When LiF is calculated with HSE06@PBE, the computed band gap is 11.44 eV. When it is measured, the band gap is 13.6 eV (direct, at zone centre).
When tetragonal RbN3 (P4/mmm, no. 123) (ε_biax = -1.5% in the (100) plane) is calculated with PBEsol, the computed band gap is 3.69 eV.
We ran r2SCAN+rVV10 on trigonal ZrTi2C3 (P-3m1, no. 164) and found that its computed band gap is 0.00 eV.
When tetragonal B2NAs (P-4m2, no. 115) (ε_biax = +2% in the (001) plane) is calculated with GFN1-xTB (tight binding), the computed band gap is 1.88 eV.
When cubic CaF2 (ε_biax = +4.5% in the (001) plane) is calculated with r2SCAN, the computed band gap is 7.34 eV. In experiments on unstrained CaF2 (Fm-3m), the band gap is 11.92 eV.
When Be2SeS (P-4m2) is calculated with GW (G0W0 from PBE), the computed band gap is 3.69 eV.
We ran PBE0@PBE on GeSiC2 (R3m) (+0.8% biaxial strain in the (0001) plane) and found that its computed band gap is 1.76 eV.
We ran LDA on hexagonal NbB2 (P = 8 GPa) and found that its computed band gap is 0.00 eV. When NbB2 (P6/mmm) at ambient pressure is measured, the band gap is 0 eV (a metal, no gap).